Compound	Symmetry	System	Theory	Remark	Result	expt.
LiMgP	P63mc	-	LAK	-	density 1.89 g/cm³; energy above competing phases 106 meV/atom	-
monoclinic LiNi4O5	C2/m, No. 12	-	r²SCAN+U	-	density 6.02 g/cm³; energy above competing phases 24 meV/atom; states at Fermi level 0.34 per eV per atom	-
triclinic Pb2V3O9	P1, No. 1	-	r²SCAN+U	the magnetic order is undecided	magnetic moment 0.07 μB per atom	-
monoclinic KBaVSe4	P21/m, No. 11	-	DFT-PBE	-	volume 33.0 Å³ per atom	-
TlBF4	Fm-3m	-	DFT (r2SCAN)	-	density 4.35 g/cm³; energy above competing phases 101 meV/atom; cohesive energy 4.70 eV/atom	-
tetradymite-type Bi2Te2Se	R-3m, No. 166	-	a Pourbaix diagram (r²SCAN+rVV10, with tabulated energies of ions and oxides)	-	largest share of its atoms other than O and H that dissolve or leave as gas at pH 1 from −0.7 to 0.7 V 100 %; volume of the solids with oxygen that it turns into where it is least stable at pH 1 from −0.7 to 0.7 V, over its own 0.0; largest driving force to decompose in water at pH 1 from −0.7 to 0.7 V 0.73 eV per atom	-
Ag2ZrS3	C2/m	-	HSEsol	-	calculated least direct gap 1.59 eV; density 5.75 g/cm³; energy above competing phases 64 meV/atom	-
tetragonal Mn2VF6	P42/mnm, No. 136	-	DFT-PBE	-	volume 13.2 Å³ per atom	-
monoclinic EuGaPO4	P21/m, No. 11	-	DFT (r2SCAN)	-	formation energy -2.42 eV per atom	-
hexagonal SrLa2O3(O2)	P63/mmc, No. 194	-	DFT (r2SCAN)	-	volume 16.3 Å³ per atom	-
tetragonal K2NaCuH6	I4/mmm, No. 139	-	hybrid DFT (HSE06)	-	calculated least direct gap 2.43 eV	-
hexagonal BaW3O9	P6/mmm, No. 191	-	DFT (r2SCAN)	-	magnetic moment 0.04 μB per atom	-
monoclinic AgCuSe	C2/m, No. 12	-	DFT (r2SCAN)	-	volume 20.0 Å³ per atom	AgCuSe (Pmmn): volume = 17.57 Å³/atom (diffraction)
triclinic BaSbO2(OH)3	P-1, No. 2	-	r²SCAN+rVV10	-	shear modulus 26 GPa; Young's modulus 67 GPa	-
FeSi2	Cmce	-	hybrid DFT (HSE06)	-	calculated least direct gap 1.69 eV	smallest direct gap = 0.87 eV (β, single crystal, 300 K, p-type, from fit to temperature dependence, optical absorption)
orthorhombic SnBr2	Pnma, No. 62	-	r²SCAN+rVV10	-	formation energy -0.81 eV per atom	formation enthalpy = -63.6 kcal/mol, or -0.919 eV/atom (single crystal, 298 K)
rhombohedral NaMnInS3	R3m, No. 160	transition: Néel	r²SCAN fit to orders	-	Curie-Weiss temperature by the fit to orders -803 K	-
tetragonal Li2In3	P4/m, No. 83	-	DFT-PBEsol	-	magnetic moment 0.00 μB per atom	-
rhombohedral Ti2Rh7Al4	R-3m, No. 166	-	DFT (r2SCAN)	-	formation energy -0.99 eV per atom	-
MnPd2O3	Ama2	-	DFT (r2SCAN)	-	calculated band gap 0.10 eV	-
tetragonal ThCo2Ge2	I4/mmm, No. 139	double counting: fixed, kelvin: 600	PBEsol+DMFT at 600 K with a fixed double counting, paramagnetic	-	paramagnet's gap by DMFT 0.0 eV; mass enhancement by DMFT 1.9; electronic heat capacity coefficient γ by DMFT, per formula unit 45.0 mJ/(mol K²); paramagnet's largest lasting local moment along one axis by DMFT 0.5 μB; largest instantaneous local moment along one axis by DMFT 1.46 μB	-
monoclinic Fe2NiIrPt	Cm, No. 8	-	DFT (r2SCAN)	-	formation energy -0.14 eV per atom	-
orthorhombic La2Ni2Sn	Immm, No. 71	-	DFT (r2SCAN)	-	volume 22.3 Å³ per atom	-
tetragonal Sr2OTe	P4/nmm, No. 129	-	r²SCAN+rVV10	-	magnetic moment 0.00 μB per atom	-